{"formula": "MgRh₂ZnGa₂", "sg": "P3̄m1", "xc": "GGA-PBEsol", "remark": "without LO-TO splitting", "highest Γ-point phonon frequency [1/cm]": 321}
{"formula": "PtSSe", "sg": "R3̄m", "case": "+1.8% [11̄00]/[0001] shear strain", "xc": "rVV10", "remark": "without LO-TO splitting", "highest Γ-point phonon frequency [1/cm]": 310}
{"formula": "Mg₂ScSn", "sg": "P4/mmm", "case": "6 GPa", "xc": "BEEF-vdW", "remark": "without LO-TO splitting", "highest Γ-point phonon frequency [1/cm]": 302}
{"formula": "Ta₂O₅", "sg": "Cmmm", "case": "+4.5% [001]/[100] shear strain", "xc": "r2SCAN+D3(BJ)", "remark": "without LO-TO splitting", "highest Γ-point phonon frequency [1/cm]": 866}
{"formula": "SrPdBi2O6", "sg": "R3", "xc": "r²SCAN", "remark": "without LO-TO splitting", "highest Γ-point phonon frequency [1/cm]": 618}
{"formula": "Sc₄Nb₃Se", "sg": "Cmmm", "xc": "MACE-MPA-0 (machine-learned potential)", "remark": "without LO-TO splitting", "highest Γ-point phonon frequency [1/cm]": 245}
{"formula": "Ti2PtS4Se2", "sg": "P3m1", "xc": "rVV10", "remark": "without LO-TO splitting", "highest Γ-point phonon frequency [1/cm]": 339}
{"formula": "YScTa", "sg": "I4mm", "xc": "GGA-PBEsol", "remark": "without LO-TO splitting", "highest Γ-point phonon frequency [1/cm]": 206}
{"formula": "Ga₃Al₄As₇", "sg": "R3m", "xc": "GGA-PBEsol", "remark": "without LO-TO splitting", "highest Γ-point phonon frequency [1/cm]": 379}
{"formula": "PtAgZn₂", "sg": "Fm3̄m", "xc": "AM05", "remark": "without LO-TO splitting", "highest Γ-point phonon frequency [1/cm]": 195}
{"formula": "ZrAuCuIn", "sg": "F4̄3m", "xc": "PET-MAD-S 1.6 (machine-learned potential)", "remark": "without LO-TO splitting", "highest Γ-point phonon frequency [1/cm]": 159}
{"formula": "AuBiS₂", "sg": "R3̄m", "case": "(0001) biaxial strain, ε = -0.75%", "xc": "N12", "remark": "without LO-TO splitting", "highest Γ-point phonon frequency [1/cm]": 385}
{"formula": "Hg4Se3Te", "sg": "R3m", "xc": "Stillinger-Weber (force field)", "remark": "without LO-TO splitting", "highest Γ-point phonon frequency [1/cm]": 212}
{"formula": "ZrNbMoP₃", "sg": "R3", "case": "keeping the TaNbMoP₃ lattice", "xc": "GGA-PBEsol", "remark": "without LO-TO splitting", "highest Γ-point phonon frequency [1/cm]": 429}
{"formula": "BaRh₂As", "sg": "R3̄m", "case": "keeping the BaRh₂Sb lattice", "xc": "MACE-MPA-0 (machine-learned potential)", "remark": "without LO-TO splitting", "highest Γ-point phonon frequency [1/cm]": 139}
{"formula": "CuSiAsSe", "sg": "R3m", "xc": "GGA-PBEsol", "remark": "without LO-TO splitting", "highest Γ-point phonon frequency [1/cm]": 436}
{"formula": "MgRh₅", "sg": "R32", "case": "6 GPa", "xc": "HSE", "remark": "without LO-TO splitting", "highest Γ-point phonon frequency [1/cm]": 347}
{"formula": "Sr2ThAg2S5", "sg": "C2/m", "xc": "SG4", "remark": "without LO-TO splitting", "highest Γ-point phonon frequency [1/cm]": 306}
{"formula": "Sr2InO3F", "sg": "P4/nmm", "case": "on the lattice of Ba2InO3F", "xc": "SevenNet-0 (machine-learned potential)", "remark": "without LO-TO splitting", "highest Γ-point phonon frequency [1/cm]": 533}
{"formula": "B20 NiSi", "case": "[001] axis strained uniaxially by -1.2%", "xc": "r²SCAN", "remark": "without LO-TO splitting", "highest Γ-point phonon frequency [1/cm]": 394, "measured": "NiSi (Pnma): highest zone-centre phonon 398 cm⁻¹ (film, Raman scattering at room temperature)"}
{"formula": "Ti₂Pt₂Ni₂InAl", "sg": "P4̄m2", "case": "uniaxially strained by +1% along [001], zero transverse strain", "xc": "GGA-PBEsol", "remark": "without LO-TO splitting", "highest Γ-point phonon frequency [1/cm]": 325}
{"formula": "CaZnO₂", "sg": "P3₁21", "xc": "BEEF-vdW", "remark": "without LO-TO splitting", "highest Γ-point phonon frequency [1/cm]": 573}
{"formula": "Ca₂Mg₂AsS₂Cl", "sg": "Imm2", "xc": "r2SCAN+D3(BJ)", "remark": "without LO-TO splitting", "highest Γ-point phonon frequency [1/cm]": 322}
{"formula": "CuHg₂GaTe₄", "sg": "I4̄", "xc": "r²SCAN", "remark": "without LO-TO splitting", "highest Γ-point phonon frequency [1/cm]": 202}
{"formula": "Ba₄CoCuAg₂N₂", "sg": "I4/mmm", "xc": "HSE", "remark": "without LO-TO splitting", "highest Γ-point phonon frequency [1/cm]": 773}
{"formula": "MgTaNi₂", "sg": "Fm3̄m", "xc": "BEEF-vdW", "remark": "without LO-TO splitting", "highest Γ-point phonon frequency [1/cm]": 318}
{"formula": "Sn₂Pb₃Se₂Te₃", "sg": "R3m", "case": "uniaxially strained by -2.4% along [11̄00], zero transverse strain", "xc": "MACE-MPA-0 (machine-learned potential)", "remark": "without LO-TO splitting", "highest Γ-point phonon frequency [1/cm]": 155}
{"formula": "CsLiZnF₆", "sg": "P312", "case": "keeping the CsLiHgF₆ lattice", "xc": "HSE", "remark": "without LO-TO splitting", "highest Γ-point phonon frequency [1/cm]": 445}
{"formula": "MgCuIn", "sg": "F-43m", "xc": "HSE", "remark": "without LO-TO splitting", "highest Γ-point phonon frequency [1/cm]": 216}
{"formula": "HP1-SiS₂", "case": "4 GPa", "xc": "HSE06+D3", "remark": "without LO-TO splitting", "highest Γ-point phonon frequency [1/cm]": 626, "measured": "SiS2 (bulk chain structure of edge-sharing tetrahedra, Ibam) at ambient pressure: highest zone-centre phonon 630 cm⁻¹ (Raman)"}
{"formula": "Ti₂TaNbC₄", "sg": "P2/m", "xc": "PET-OMat-S (machine-learned potential)", "remark": "without LO-TO splitting", "highest Γ-point phonon frequency [1/cm]": 694}
{"formula": "Sr₄Au₄As₃P", "sg": "Imm2", "case": "(001) biaxial strain, ε = -1.5%", "xc": "r²SCAN", "remark": "without LO-TO splitting", "highest Γ-point phonon frequency [1/cm]": 305}